DFT results

At the HSE level, Hf4Mo (Fmmm) shows a theoretical energy band gap of 0.0 eV.
As measured, BN (hexagonal (layered), P63/mmc) has a smallest direct gap of 6.42 eV (film, 300 K, photocurrent excitation spectroscopy). At the GGA-PBEsol level, BN (F-43m) shows a theoretical minimum direct band gap of 8.790 eV.